Calculated properties

PBE+D3(BJ) run on ScAuH2F2 (R3m), at 4.5 GPa finished: theoretical band gap = 0.00 eV
DFT (PBE) run on Li₂ZrMoO₆ (R3) finished: theoretical lowest direct bandgap = 3.142 eV
DFT (PBE) run on CsLaSi₄ (Pmmm) (remark: doubtful: it includes the strain energy of another functional's geometry) finished: formation energy per atom = -0.23 eV/atom
DFT (PBE) run on CdZnSSe (R3m) finished: formation energy per atom = -0.68 eV/atom
rSCAN run on HfSSe, sheet, +0.75% biaxial strain in its plane finished: m_h* (harmonic average over directions) = 0.230 m_0, E_strain = 1.182 meV/atom, mean normal membrane stress (tension positive) = 0.708 N/m
SevenNet-l3i5 (machine-learned potential) run on Hf₈C₅ (R3̄m) finished: lowest q = 0 optical phonon frequency ν_opt (minus sign if imaginary) = 104.4 cm-1
DFT (PBEsol) run on γ-H₂CdO₂ finished: volume = 9.8 Å3/atom [experimental value: volume 9.85 Å³/atom (diffraction)]
GFN1-xTB (tight binding) run on B4SbP3 (P-43m) finished: Voigt–Reuss–Hill shear modulus = 114.6 GPa, VRH Young's modulus = 273.6 GPa, stiffness matrix element C11 = 266.7 GPa, stiffness matrix element C12 = 89.75 GPa, stiffness matrix element C44 = 136.3 GPa, polycrystalline Poisson's ratio ν (Hill average) = 0.193
DFT (PBEsol) run on CoPt3Ni2Si3 (I-4m2) finished: volume = 14.2 Å3/atom
PET-OMat-S (machine-learned potential) run on Ir₂Pd (I4/mmm), biaxial ε_∥ = +0.8%, (001) plane (remark: without LO-TO splitting) finished: highest phonon wavenumber at q = 0 (without LO–TO splitting) = 189 cm-1
DFT (PBEsol) run on Li2InAlS4 (I-4) finished: electron effective mass = 0.36 m_0
DFT (PBEsol) run on RbLiF₂ (C2/c), [100] axis strained uniaxially by +1% finished: volume = 15.6 Å3/atom [experimental value: unstrained RbLiF2 (C2/c): volume 15.92 Å³/atom (diffraction)]